Ti3Pd7 (space group C2/m), (100) surface, 20.6 Å film by HSE06 → work function Φ 3.48 eV
(10-11) Ti2In2N surface (space group R-3m), 8.1 Å film by r2SCAN+rVV10 → work function Φ 3.62 eV
VRh3Ga2 (space group P4/mmm), (110) surface, 8.0 Å film by vdW-DF-C09 → work function Φ 4.64 eV
1T-TaS2 (space group P-3m1), sheet, 2 layers by rev-vdW-DF2 → work function Φ 5.30 eV; vs expt.: TaS2 (P-3m1): work function = 5.2 eV
(100) WCo3 surface (space group Pmmn), 4.0 Å film by HSE06 → work function Φ 4.88 eV
(11-20) Sc4IrCu2In surface (space group R-3m), 11.6 Å film by HSE06 → work function Φ 3.65 eV
LaYO2 (space group R-3m), (10-10) surface, 11.0 Å film by PBEsol → work function Φ 2.66 eV
Ti5TaCo6, (010) film, about 12 Å thick ({110} on the underlying cubic axes), with Ni for the outermost Co by PBEsol → work function Φ 4.08 eV
(100) Pd8Cu2In surface (space group C2/m), 6.6 Å film by r²SCAN → work function Φ 4.77 eV
(001) AuAgIn surface (space group P4/nmm), 8.7 Å film by LDA (remark: doubtful) → work function Φ 4.75 eV
(100) Np2Rh2In surface (space group P4/mbm), 3.7 Å film by PBEsol → work function Φ 3.14 eV
V3Cr4 (space group R3m), (11-20) surface, 10.1 Å film by HISS → work function Φ 4.83 eV